{"compound": "praseodymium nitride", "space_group": "Fm-3m", "method": "LDA", "magnetic moment [μB/atom]": 1.00}
{"compound": "Rb3PdVO4", "space_group": "Cmcm", "method": "r2SCAN", "magnetic moment [μB/atom]": 0.00}
{"compound": "SnPtS4", "system": "freestanding sheet", "method": "PBEsol", "electron affinity [eV]": 4.86}
{"compound": "Hg2AsF", "space_group": "R3m", "system": "P = 2 GPa", "method": "PBE", "calculated band gap [eV]": 0.00}
{"compound": "GeSi2", "space_group": "P-3m1", "system": "+2% (0001) biaxial strain", "method": "PBE", "remark": "without LO-TO splitting", "highest zone-center phonon [cm-1]": 475}
{"compound": "ZrSSe", "system": "sheet", "method": "r2SCAN", "calculated band gap [eV]": 1.13}
{"compound": "alpha-ditungsten carbide", "space_group": "P-3m1", "method": "PET-OMAD-S (machine-learned potential)", "bulk modulus [GPa]": 310}
{"compound": "NaCuHg", "space_group": "P-6m2", "method": "RPBE", "remark": "doubtful: it relaxed to a cell whose proportions differ from the given one's by over 8%", "lowest optical phonon at the zone centre (negative if imaginary) [cm⁻¹]": 63.40}
{"compound": "WVSe3Te", "space_group": "P3m1", "method": "rev-vdW-DF2", "density of states within about 0.2 eV of the Fermi level [states/eV per atom]": 0.346, "spin polarisation near the Fermi level [%]": -44.84, "largest spin moment on one atom [μB]": 0.843}
{"compound": "tantalum carbide", "space_group": "P63mc", "method": "SevenNet-l3i5 (machine-learned potential)", "volume [Å³/atom]": 14.1, "measured": "TaC (Fm-3m): volume = 11.04 Å³/atom (diffraction)"}
{"compound": "VNbO4", "space_group": "I-4m2", "system": "spins alternating (001) planes", "method": "PBE+rVV10L", "magnetic moment [μB/atom]": 0.00}
{"compound": "Ni4SiGe3", "space_group": "Pm", "method": "SevenNet-l3i5 (machine-learned potential)", "volume [Å³/atom]": 13.2}
{"compound": "alpha-sodium metavanadate", "system": "+2% (001) biaxial strain", "method": "PBE", "calculated band gap [eV]": 3.15, "measured": "unstrained NaVO3 (C2/c): band gap = 3.1 eV (powder, 295 K, diffuse reflectance)"}
{"compound": "V2NbC3", "space_group": "P-3m1", "method": "r2SCAN+D3(BJ)", "volume [Å³/atom]": 9.6}
{"compound": "zinc metasilicate ilmenite", "method": "rigid-ion Morse (force field)", "volume [Å³/atom]": 9.1, "measured": "ZnSiO3 (C2/c): volume = 11.05 Å³/atom (diffraction)"}
{"compound": "In2GaAlO6", "space_group": "Cm", "method": "PBEsol", "static dielectric constant": 14.0}
{"compound": "Mg3Zn4O7", "space_group": "R3m", "method": "SevenNet-l3i5 (machine-learned potential)", "shear modulus (Hill average) [GPa]": 42.21, "Young's modulus (Hill average) [GPa]": 113.8, "elastic constant C11 [GPa]": 200.8, "elastic constant C12 [GPa]": 95.59, "elastic constant C13 [GPa]": 79.20, "elastic constant C33 [GPa]": 217.9}
{"compound": "Zn3SeTe2", "space_group": "P3m1", "method": "PBEsol", "remark": "without LO-TO splitting", "highest zone-center phonon [cm-1]": 228}
{"compound": "SrCaSn2O6", "space_group": "P4/mmm", "method": "PBE+U", "remark": "doubtful", "hole mass (harmonic mean over directions) [m_e]": 1.035}
{"compound": "Zr3Ti3Hg2", "space_group": "R32", "system": "-1% (10-10) biaxial strain", "method": "PET-OMat-S (machine-learned potential)", "volume [Å³/atom]": 19.6}
{"compound": "tungsten disulfide", "system": "freestanding sheet", "method": "PBE", "electron affinity [eV]": 3.91}
{"compound": "Cd3ZnS4", "space_group": "P-43m", "system": "keeping the Cd3ZnSe4 lattice", "method": "SevenNet-0 (machine-learned potential)", "longitudinal speed of sound in a polycrystal [km/s]": 3.481, "transverse speed of sound in a polycrystal [km/s]": 2.053, "elastic Debye temperature [K]": 222.2}
{"compound": "Sc5Al3N8", "space_group": "R-3m", "system": "P = 12 GPa", "method": "PET-MAD-S 1.6 (machine-learned potential)", "volume [Å³/atom]": 9.6}
{"compound": "In2SeS", "system": "freestanding sheet, in-plane uniaxial ε = +2%, ⊥ shortest lattice translation", "method": "PBEsol", "electron affinity [eV]": 4.50}